First-principles data

Formula  Space group  Method  Result  experiment
Sr4SnO6  R-3c  Boltzmann equation in r2SCAN  wave-like tunneling fraction of the lattice thermal conductivity at room temperature from the Boltzmann transport equation with r2SCAN 12.47 %; highest-to-lowest directional ratio of lattice thermal conductivity κl at room temperature obtained by solving the BTE with r2SCAN force constants 1.56; lattice thermal conductivity along the least conductive direction at room temperature (r2SCAN) 3.02 W m-1 K-1; mean fractional phonon linewidth at room temperature from r²SCAN Boltzmann transport calculations 2.38 %; orientation-averaged phonon thermal conductivity at room temperature from r²SCAN Boltzmann transport calculations 3.58 W m-1 K-1  -
K3BP2  C2/c  Boltzmann equation in r2SCAN  wave-like tunneling fraction of the lattice thermal conductivity at room temperature from the Boltzmann transport equation with r2SCAN 27.26 %; highest-to-lowest directional ratio of lattice thermal conductivity κl at room temperature obtained by solving the BTE with r2SCAN force constants 1.60; lowest principal lattice thermal conductivity at room temperature from the phonon Boltzmann equation with r2SCAN force constants 0.74 W m-1 K-1; mean fractional phonon linewidth at room temperature from r²SCAN Boltzmann transport calculations 5.57 %; average κL (r2SCAN, 300 K) 0.947 W m-1 K-1  -
CuGa2AsTe2  I-4m2  Boltzmann equation in r2SCAN  wave-like tunneling fraction of the lattice thermal conductivity at room temperature from the Boltzmann transport equation with r2SCAN 0.49 %; highest-to-lowest directional ratio of lattice thermal conductivity κl at room temperature obtained by solving the BTE with r2SCAN force constants 1.68; lowest principal lattice thermal conductivity at room temperature from the phonon Boltzmann equation with r2SCAN force constants 9.09 W m-1 K-1; mean fractional phonon linewidth at room temperature from r²SCAN Boltzmann transport calculations 0.73 %; average κL (r2SCAN, 300 K) 13.2 W m-1 K-1  -
MgInON  Pca21  Boltzmann equation in r2SCAN  wave-like tunneling fraction of the lattice thermal conductivity at room temperature from the Boltzmann transport equation with r2SCAN 0.51 %; highest-to-lowest directional ratio of lattice thermal conductivity κl at room temperature obtained by solving the BTE with r2SCAN force constants 1.60; lowest principal lattice thermal conductivity at room temperature from the phonon Boltzmann equation with r2SCAN force constants 21.45 W m-1 K-1; mean fractional phonon linewidth at room temperature from r²SCAN Boltzmann transport calculations 0.46 %; average κL (r2SCAN, 300 K) 26.7 W m-1 K-1  -
InSb3Se6  P21/m  Boltzmann equation in r2SCAN+rVV10  wave-like tunneling fraction of the lattice thermal conductivity at room temperature from the Boltzmann transport equation with r2SCAN 17.12 %; mean fractional phonon linewidth at room temperature from r²SCAN Boltzmann transport calculations 4.15 %; orientation-averaged phonon thermal conductivity at room temperature from r²SCAN Boltzmann transport calculations 1.05 W m-1 K-1  -
MgCd2ZnTe4  I-4  Boltzmann equation in r2SCAN  wave-like tunneling fraction of the lattice thermal conductivity at room temperature from the Boltzmann transport equation with r2SCAN 1.38 %; highest-to-lowest directional ratio of lattice thermal conductivity κl at room temperature obtained by solving the BTE with r2SCAN force constants 1.06; lowest principal lattice thermal conductivity at room temperature from the phonon Boltzmann equation with r2SCAN force constants 4.83 W m-1 K-1; mean fractional phonon linewidth at room temperature from r²SCAN Boltzmann transport calculations 1.33 %; average κL (r2SCAN, 300 K) 5 W m-1 K-1  -
CsSb2S4  P-1  Boltzmann equation in r2SCAN+rVV10  wave-like tunneling fraction of the lattice thermal conductivity at room temperature from the Boltzmann transport equation with r2SCAN 17.39 %; highest-to-lowest directional ratio of lattice thermal conductivity κl at room temperature obtained by solving the BTE with r2SCAN force constants 2.49; lowest principal lattice thermal conductivity at room temperature from the phonon Boltzmann equation with r2SCAN force constants 0.56 W m-1 K-1; mean fractional phonon linewidth at room temperature from r²SCAN Boltzmann transport calculations 4.23 %; orientation-averaged phonon thermal conductivity at room temperature from r²SCAN Boltzmann transport calculations 0.98 W m-1 K-1  -
AgCu2AsTe4  I-42m  Boltzmann equation in r2SCAN  wave-like tunneling fraction of the lattice thermal conductivity at room temperature from the Boltzmann transport equation with r2SCAN 4.00 %; r2SCAN average phonon linewidth-to-frequency ratio at room temperature 2.4 %  -
SrY2O4  Cmcm  Boltzmann equation in r2SCAN  wave-like tunneling fraction of the lattice thermal conductivity at room temperature from the Boltzmann transport equation with r2SCAN 4.36 %; highest-to-lowest directional ratio of lattice thermal conductivity κl at room temperature obtained by solving the BTE with r2SCAN force constants 1.85; lowest principal lattice thermal conductivity at room temperature from the phonon Boltzmann equation with r2SCAN force constants 6.11 W m-1 K-1; mean fractional phonon linewidth at room temperature from r²SCAN Boltzmann transport calculations 1.79 %; average κL (r2SCAN, 300 K) 8.28 W m-1 K-1  SrY2O4 (Pnma): thermal conductivity 7.6 W/(m K) (polycrystal, 99% dense, 300 K, laser flash with DSC heat capacity)
Cu2MgSiTeSe3  Cm  Boltzmann equation in r2SCAN  wave-like tunneling fraction of the lattice thermal conductivity at room temperature from the Boltzmann transport equation with r2SCAN 2.00 %; highest-to-lowest directional ratio of lattice thermal conductivity κl at room temperature obtained by solving the BTE with r2SCAN force constants 1.17; lowest principal lattice thermal conductivity at room temperature from the phonon Boltzmann equation with r2SCAN force constants 4.08 W m-1 K-1; mean fractional phonon linewidth at room temperature from r²SCAN Boltzmann transport calculations 2.20 %; average κL (r2SCAN, 300 K) 4.37 W m-1 K-1  -
Zr3AuS  Cmcm  Boltzmann equation in r2SCAN  wave-like tunneling fraction of the lattice thermal conductivity at room temperature from the Boltzmann transport equation with r2SCAN 5.15 %; mean fractional phonon linewidth at room temperature from r²SCAN Boltzmann transport calculations 1.81 %  -
Ga2AlN3  Imm2  Boltzmann equation in r2SCAN  wave-like tunneling fraction of the lattice thermal conductivity at room temperature from the Boltzmann transport equation with r2SCAN 0.00 %; highest-to-lowest directional ratio of lattice thermal conductivity κl at room temperature obtained by solving the BTE with r2SCAN force constants 1.31; lowest principal lattice thermal conductivity at room temperature from the phonon Boltzmann equation with r2SCAN force constants 113.78 W m-1 K-1; r2SCAN average phonon linewidth-to-frequency ratio at room temperature 0.3 %; average κL (r2SCAN, 300 K) 126.73 W m-1 K-1  -
MgZnSn2Sb4  I-4  Boltzmann equation in r2SCAN+rVV10  wave-like tunneling fraction of the lattice thermal conductivity at room temperature from the Boltzmann transport equation with r2SCAN 0.78 %; highest-to-lowest directional ratio of lattice thermal conductivity κl at room temperature obtained by solving the BTE with r2SCAN force constants 1.03; lowest principal lattice thermal conductivity at room temperature from the phonon Boltzmann equation with r2SCAN force constants 7.99 W m-1 K-1; mean fractional phonon linewidth at room temperature from r²SCAN Boltzmann transport calculations 0.92 %; average lattice thermal conductivity at room temperature (r2SCAN+rVV10) 8.13 W m-1 K-1  -
Sr3Al2N4  Pnna  Boltzmann equation in r2SCAN  wave-like tunneling fraction of the lattice thermal conductivity at room temperature from the Boltzmann transport equation with r2SCAN 14.90 %; highest-to-lowest directional ratio of lattice thermal conductivity κl at room temperature obtained by solving the BTE with r2SCAN force constants 2.22; lowest principal lattice thermal conductivity at room temperature from the phonon Boltzmann equation with r2SCAN force constants 2.63 W m-1 K-1; mean fractional phonon linewidth at room temperature from r²SCAN Boltzmann transport calculations 1.80 %; orientation-averaged phonon thermal conductivity at room temperature from r²SCAN Boltzmann transport calculations 3.74 W m-1 K-1; r²SCAN κl,avg at room temperature and grain size d = 20 nm 2.31 W m-1 K-1  -
BaBi2O6  P-31m  Boltzmann equation in r2SCAN  wave-like tunneling fraction of the lattice thermal conductivity at room temperature from the Boltzmann transport equation with r2SCAN 3.36 %; highest-to-lowest directional ratio of lattice thermal conductivity κl at room temperature obtained by solving the BTE with r2SCAN force constants 1.89; lowest principal lattice thermal conductivity at room temperature from the phonon Boltzmann equation with r2SCAN force constants 2.62 W m-1 K-1; mean fractional phonon linewidth at room temperature from r²SCAN Boltzmann transport calculations 1.47 %; orientation-averaged phonon thermal conductivity at room temperature from r²SCAN Boltzmann transport calculations 4.17 W m-1 K-1; r²SCAN κl,avg at room temperature and grain size d = 20 nm 2.01 W m-1 K-1  -
chalcopyrite BeSnAs2  I-42d  Boltzmann equation in r2SCAN  wave-like tunneling fraction of the lattice thermal conductivity at room temperature from the Boltzmann transport equation with r2SCAN 0.40 %; highest-to-lowest directional ratio of lattice thermal conductivity κl at room temperature obtained by solving the BTE with r2SCAN force constants 1.11; lowest principal lattice thermal conductivity at room temperature from the phonon Boltzmann equation with r2SCAN force constants 24.05 W m-1 K-1; mean fractional phonon linewidth at room temperature from r²SCAN Boltzmann transport calculations 0.27 %; average κL (r2SCAN, 300 K) 25.8 W m-1 K-1  -
Ga4SnO8  C2/m  Boltzmann equation in r2SCAN  wave-like tunneling fraction of the lattice thermal conductivity at room temperature from the Boltzmann transport equation with r2SCAN 2.47 %; highest-to-lowest directional ratio of lattice thermal conductivity κl at room temperature obtained by solving the BTE with r2SCAN force constants 2.34; lowest principal lattice thermal conductivity at room temperature from the phonon Boltzmann equation with r2SCAN force constants 8.68 W m-1 K-1; mean fractional phonon linewidth at room temperature from r²SCAN Boltzmann transport calculations 1.34 %; average κL (r2SCAN, 300 K) 13.8 W m-1 K-1  -
CaO3  Aea2  Boltzmann equation in r2SCAN  wave-like tunneling fraction of the lattice thermal conductivity at room temperature from the Boltzmann transport equation with r2SCAN 13.32 %; highest-to-lowest directional ratio of lattice thermal conductivity κl at room temperature obtained by solving the BTE with r2SCAN force constants 1.12; lowest principal lattice thermal conductivity at room temperature from the phonon Boltzmann equation with r2SCAN force constants 2.80 W m-1 K-1; mean fractional phonon linewidth at room temperature from r²SCAN Boltzmann transport calculations 5.59 %; orientation-averaged phonon thermal conductivity at room temperature from r²SCAN Boltzmann transport calculations 3.00 W m-1 K-1; r²SCAN κl,avg at room temperature and grain size d = 20 nm 2.06 W m-1 K-1  -
Cs2Ti2O5  C2/m  Boltzmann equation in r2SCAN  wave-like tunneling fraction of the lattice thermal conductivity at room temperature from the Boltzmann transport equation with r2SCAN 9.36 %; highest-to-lowest directional ratio of lattice thermal conductivity κl at room temperature obtained by solving the BTE with r2SCAN force constants 2.63; lowest principal lattice thermal conductivity at room temperature from the phonon Boltzmann equation with r2SCAN force constants 1.31 W m-1 K-1; mean fractional phonon linewidth at room temperature from r²SCAN Boltzmann transport calculations 3.25 %; average κL (r2SCAN, 300 K) 2.52 W m-1 K-1  -
CaAl2O4  P21/m  Boltzmann equation in r2SCAN  wave-like tunneling fraction of the lattice thermal conductivity at room temperature from the Boltzmann transport equation with r2SCAN 3.25 %; highest-to-lowest directional ratio of lattice thermal conductivity κl at room temperature obtained by solving the BTE with r2SCAN force constants 1.78; lowest principal lattice thermal conductivity at room temperature from the phonon Boltzmann equation with r2SCAN force constants 12.14 W m-1 K-1; mean fractional phonon linewidth at room temperature from r²SCAN Boltzmann transport calculations 1.06 %; average κL (r2SCAN, 300 K) 16.67 W m-1 K-1  -
Mg2WO5  Cmcm  Boltzmann equation in r2SCAN  wave-like tunneling fraction of the lattice thermal conductivity at room temperature from the Boltzmann transport equation with r2SCAN 19.35 %; highest-to-lowest directional ratio of lattice thermal conductivity κl at room temperature obtained by solving the BTE with r2SCAN force constants 2.25; lowest principal lattice thermal conductivity at room temperature from the phonon Boltzmann equation with r2SCAN force constants 2.31 W m-1 K-1; mean fractional phonon linewidth at room temperature from r²SCAN Boltzmann transport calculations 4.49 %; average κL (r2SCAN, 300 K) 3.39 W m-1 K-1  -
kochkarite (PbBi4Te7)  -  Boltzmann equation in r2SCAN+rVV10  wave-like tunneling fraction of the lattice thermal conductivity at room temperature from the Boltzmann transport equation with r2SCAN 11.97 %; highest-to-lowest directional ratio of lattice thermal conductivity κl at room temperature obtained by solving the BTE with r2SCAN force constants 2.93; lowest principal lattice thermal conductivity at room temperature from the phonon Boltzmann equation with r2SCAN force constants 0.53 W m-1 K-1; mean fractional phonon linewidth at room temperature from r²SCAN Boltzmann transport calculations 2.32 %; orientation-averaged phonon thermal conductivity at room temperature from r²SCAN Boltzmann transport calculations 1.20 W m-1 K-1  thermal conductivity 0.52 W/(m K) (along c, 295 K, less the electrons' part, phonon part of the measured thermal conductivity)
ZnHfN2  P3m1  Boltzmann equation in r2SCAN  wave-like tunneling fraction of the lattice thermal conductivity at room temperature from the Boltzmann transport equation with r2SCAN 2.48 %; highest-to-lowest directional ratio of lattice thermal conductivity κl at room temperature obtained by solving the BTE with r2SCAN force constants 1.35; lowest principal lattice thermal conductivity at room temperature from the phonon Boltzmann equation with r2SCAN force constants 6.99 W m-1 K-1; mean fractional phonon linewidth at room temperature from r²SCAN Boltzmann transport calculations 3.32 %; orientation-averaged phonon thermal conductivity at room temperature from r²SCAN Boltzmann transport calculations 8.64 W m-1 K-1  -
KGaSb4  Pnma  Boltzmann equation in r2SCAN+rVV10  wave-like tunneling fraction of the lattice thermal conductivity at room temperature from the Boltzmann transport equation with r2SCAN 4.58 %; highest-to-lowest directional ratio of lattice thermal conductivity κl at room temperature obtained by solving the BTE with r2SCAN force constants 4.58; lowest principal lattice thermal conductivity at room temperature from the phonon Boltzmann equation with r2SCAN force constants 0.73 W m-1 K-1; mean fractional phonon linewidth at room temperature from r²SCAN Boltzmann transport calculations 1.47 %; orientation-averaged phonon thermal conductivity at room temperature from r²SCAN Boltzmann transport calculations 1.63 W m-1 K-1  -